Calculated properties

## double perovskite LiLa2RuO6, -2.25% biaxial strain in the (010) plane
DFT-PBE results
hole effective mass (harmonic mean over directions): 2.180 m_0
largest local spin magnetic moment μ_spin: 1.455 Bohr magnetons
energy relative to the unstrained structure: 6.975 meV/atom
average of the two in-plane principal stresses (tension taken as positive): -3.908 GPa
measured: unstrained LiLa2RuO6 (P21/c): ordered moment 2.2 μB (powder, for Ru, neutron diffraction)

## Pt3Cd3Ge2 [Pmm2]
DFT-PBEsol results
a-axis length: 3.967 Å
unit-cell parameter b: 6.871 Å
unit cell dimension c: 5.299 Å
theoretical density: 12.28 g/cm^3
mean nearest-neighbour distance: 2.643 Å

## RbPb2PBr2 [P-6m2], +2% biaxial strain in the (0001) plane
PET-MAD-S 1.6 (machine-learned potential) results
remark: without LO-TO splitting
highest Γ-point phonon frequency: 218 cm^-1

## IrPt7Si8 [Pm]
MACE-MPA-0 (machine-learned potential) results
G_VRH: 71.95 GPa
Hill-averaged Young's modulus: 192.7 GPa
Poisson's ratio (Voigt–Reuss–Hill average): 0.339
isotropic aggregate VP: 4.908 km s⁻¹
polycrystalline transverse sound velocity: 2.424 km s⁻¹
Debye temperature from elastic constants: 327.7 K

## MoO3, sheet, +1.5% biaxial strain in its plane
DFT-PBE results
hole effective mass (harmonic mean over directions): 1.293 m_0
energy relative to the unstrained structure: 3.235 meV/atom
mean in-plane stress (σxx + σyy)/2 (negative in compression): 1.853 N/m

## GeSi2O6 [C222]
DFT-PBEsol results
largest Si–ligand distance in the first coordination shell: 1.621 Å

## ordered In0.5Al0.5P0.5As0.5 [P3m1], +1.5% uniaxial strain along [11-20]
GW (G₀W₀@PBE) results
calculated direct band gap: 1.034 eV

## SrGa2In2 [Imm2], -1.6% biaxial strain in the (010) plane
DFT-PBE results
mean atomic volume: 25.7 Å^3/atom